Computed values

Formula & Space group & System & Functional & Remark & Result & measured \\
\hline
CoGaMn$_{2}$ & P4mm & cell parameters taken from Mn$_{2}$CoAl & PBEsol+DMFT & - & largest lasting moment of a d shell in the paramagnet 3.411 μB; largest instantaneous moment of a d shell 3.604 μB & - \\
Rb4I3BrF4 & Amm2 & +1% uniaxial strain along [001] & DFT (PBEsol) & - & energy relative to the unstrained cell 0.438 meV/atom; uniaxial stress, positive in tension 0.476 GPa & - \\
HfPdGeSi & Pmn21 & - & PET-MAD-S 1.6 (machine-learned potential) & - & lowest optical phonon at the zone centre (negative if imaginary) 70.67 cm⁻¹ & - \\
Al$_{3}$AuFeMn & I4/mmm & - & PET-OMat-S (machine-learned potential) & doubtful: it relaxed to a cell whose proportions differ from the given one's by over 8% & elastic constant C44 54.36 GPa; Poisson's ratio (Hill average) 0.343; longitudinal speed of sound in a polycrystal 4.932 km/s; transverse speed of sound in a polycrystal 2.409 km/s; elastic Debye temperature 335.9 K & - \\
CdHg$_{2}$Te$_{3}$ & Cmc2$_{1}$ & - & DFT (PBEsol) & - & shear modulus (Hill average) 13.49 GPa; Young's modulus (Hill average) 36.50 GPa; highest zone-centre vibration of the computed cell 148.9 cm⁻¹; energy of mixing from CdTe and HgTe in the P63mc structure 3.601 meV/atom; Poisson's ratio (Hill average) 0.353; longitudinal speed of sound in a polycrystal 2.869 km/s & - \\
O$_{4}$ScV & P2/c & uniaxial [010] strain of -2.4% & DFT (PBEsol) & - & lowest optical phonon at the zone centre (negative if imaginary) 140.9 cm⁻¹; mean electronic relative permittivity 6.797; long-wavelength refractive index (mean over directions) 2.607 & - \\
BaCaCuIn & R3m & - & SOGGA11 & doubtful: it relaxed to a cell whose proportions differ from the given one's by over 8% & density of states within about 0.2 eV of the Fermi level 0.765 states/eV per atom; mean Fermi velocity 3.207 10⁵ m/s & - \\
Al5P3O3 & Pmm2 & - & DFT (PBEsol) & - & lowest optical phonon at the zone centre (negative if imaginary) 86.11 cm⁻¹ & - \\
Heusler Co$_{2}$GaMn & - & uniaxial [111] strain of +3% & r2SCAN meta-GGA & - & lattice constant a 5.715 Å; density 8.636 g/cm³; mean distance to the nearest neighbour 2.455 Å; shortest distance from Ga to its first shell of neighbours 2.455 Å; longest distance from Ga to its first shell of neighbours 2.533 Å; mean transverse strain -0.497 % & unstrained Co2GaMn (L21 full Heusler, Fm-3m): a = 5.77 Å (300 K, powder XRD) \\
Ag$_{2}$Se$_{3}$TeY$_{2}$ & Cm & - & WC & doubtful: it includes the strain energy of another functional's geometry & energy of mixing from YAgSe2 and YAgTe2 in the P-421m structure 6.843 meV/atom & - \\
RhIr2Al4 & R-3m & - & r2SCAN meta-GGA & - & density 9.572 g/cm³; mean distance to the nearest neighbour 2.518 Å; lattice constant a 4.203 Å; lattice constant c 20.25 Å; mean distance from the Ir site to its 11 nearest neighbours 2.662 Å & - \\
BrCl$_{2}$Rb$_{3}$ & P$\bar{3}$m1 & - & r2SCAN meta-GGA & - & lowest optical phonon at the zone centre (negative if imaginary) 51.89 cm⁻¹ & - \\